DFT results

RPBE run on rutile NiF2 finished: longitudinal speed of sound = 5.66 km/s, transverse speed of sound = 2.96 km/s, Debye temperature = 422 K [experiment: longitudinal speed of sound = 6.147 km/s (rutile, 300 K, isotropic Hill average from single-crystal elastic constants, ultrasonic pulse), transverse speed of sound = 3.088 km/s (rutile, 300 K, isotropic Hill average from single-crystal elastic constants, ultrasonic pulse), Debye temperature = 459 K (single crystal, from elastic constants)]
r2SCAN+D3 run on La2O2(SO4) in C2/c finished: longitudinal speed of sound = 5.60 km/s, transverse speed of sound = 2.80 km/s, Debye temperature = 390 K [experiment: Debye temperature = 360 K (powder, calorimetric, common value for Y, La, Eu compounds, ±50 K)]
revPBE run on rock-salt SmS, 4f electrons not frozen in the core finished: longitudinal speed of sound = 4.08 km/s, transverse speed of sound = 2.52 km/s, Debye temperature = 278 K [experiment: longitudinal speed of sound = 4171 m/s (NaCl type, polycrystal), transverse speed of sound = 2533 m/s (NaCl type, polycrystal), Debye temperature = 268 K (NaCl structure, from elastic constants)]
optB88-vdW run on carobbiite (KF) finished: longitudinal speed of sound = 4.84 km/s, transverse speed of sound = 2.70 km/s, Debye temperature = 329 K [experiment: longitudinal speed of sound = 4.641 km/s (298 K), transverse speed of sound = 2.59 km/s (at 298 K), Debye temperature = 335 K (from measurements near half the Debye temperature)]